First-principles data

Cd2STe (No. 123) / r²SCAN / density of states within about 0.2 eV of the Fermi level: 0.133 states/eV per atom
W4ZrN5 (No. 87) / SCAN (remark: doubtful) / density of states within about 0.2 eV of the Fermi level: 0.329 states/eV per atom
B2 iron monoaluminide / GGA-PBE / density of states within about 0.2 eV of the Fermi level: 1.098 states/eV per atom / mean Fermi velocity: 3.074 10⁵ m/s / spin polarisation near the Fermi level: -78.05 % / largest spin moment on one atom: 0.814 μB; vs measured: ordered moment 0 μB (for Fe)
InNiZr2Li (No. 65), (001) biaxial strain, ε = -0.5% / GGA-PBE / density of states within about 0.2 eV of the Fermi level: 0.848 states/eV per atom / energy relative to the unstrained cell: 0.265 meV/atom / mean in-plane stress, positive in tension: -0.399 GPa
tantalum nitride (No. 194), lattice fixed to that of MoN / GGA-PBE / density of states within about 0.2 eV of the Fermi level: 0.275 states/eV per atom
Pt2HfCa (No. 38), lattice fixed to that of BaHfPt2 / GGA-PBE / density of states within about 0.2 eV of the Fermi level: 0.549 states/eV per atom / mean Fermi velocity: 4.908 10⁵ m/s
TiMoN2 (P-6m2) / GGA-PBE / density of states within about 0.2 eV of the Fermi level: 0.600 states/eV per atom / mean Fermi velocity: 2.547 10⁵ m/s / Drude plasma energy (mean over directions): 3.657 eV / Drude plasma energy (in the basal plane): 3.929 eV / Drude plasma energy (along c): 3.042 eV / resistivity times mean free path, ρλ (mean over directions): 10.65 10⁻¹⁶ Ω m²
AuBa2SbS4 (No. 47), under 1.5 GPa pressure / r²SCAN / density of states within about 0.2 eV of the Fermi level: 0.280 states/eV per atom